Stillinger-Weber (force field) predicts that Hg₃ZnS₃Se (Pm, no. 6) has a θ_D^el of 213.3 K. PBEsol predicts that Ti5Mn3Ge4 (C2/m) has a heat of formation of -0.57 eV/atom. r2SCAN gives SrCdSi (P6₃/mmc, no. 194) (at the lattice parameters of SrZnSi) a lowest optical phonon frequency at Γ (imaginary shown as negative) of 78.81 cm-1. r2SCAN+D3(BJ) predicts that CdGa₂SnO₆ (P-3m1, no. 164) (remark: doubtful) has a lattice parameter c of 13.52 Å. r2SCAN predicts that La₂Pd₂SiAs (P-6m2, no. 187) has an out-of-plane (c-axis) ρλ product of 491.8 10⁻¹⁶ Ω m². r2SCAN gives Na₃LiZr₂Se₆ (C2/m, no. 12) a V/N of 23.2 Å3/atom. PBEsol predicts that Mg₂Cd₂STe₃ (Cm, no. 8) (remark: doubtful) has an average high-frequency dielectric constant of 6.633 and a n_avg (long-wavelength limit, mean over directions) of 2.575. GW (G₀W₀@r2SCAN) gives AgZnSO₄F (C2/c, no. 15) (at the lattice parameters of NaZnSO₄F) a computed E_g of 5.59 eV. WC gives Zn2SnSe4 (I-4) a V/N of 24.6 Å3/atom. PBEsol gives Al₂SSeTe (Cm, no. 8) a m_h* (harmonic average over directions) of 0.679 mₑ, an isotropic shear modulus μ (Hill approximation) of 17.79 GPa, a polycrystalline Young's modulus (Hill) of 44.19 GPa, a ν_H of 0.242 and a v_L (polycrystal) of 3.730 km s⁻¹. SevenNet-0 (machine-learned potential) predicts that SrNb₂O₆ (C2/m, no. 12) has a lowest optical phonon frequency at Γ (imaginary shown as negative) of 97.19 cm-1. HSE06 gives CaZnPtGe2 (I-4m2) (remark: doubtful: it includes the strain energy of another functional's geometry) a heat of formation of -0.61 eV/atom. r2SCAN gives CaAuAs (P6₃mc, no. 186) (remark: doubtful) a heat of formation of -1.00 eV/atom. SevenNet-l3i5+D3(BJ) (machine-learned potential) gives α-As₂Te₃ (C2/m, no. 12) (uniaxial [001] strain of -3%) a V/N of 27.2 Å3/atom. When unstrained As2Te3 (C2/m) is measured, the volume is 28.25 Å³/atom (diffraction). WC gives SnGeSi₂O₈ (C2/m, no. 12) (remark: doubtful: it includes the strain energy of another functional's geometry) a heat of formation of -2.09 eV/atom. HISS predicts that SrLa2HfO6 (R3) (remark: without LO-TO splitting) has a top zone-centre optical mode of 657 cm-1.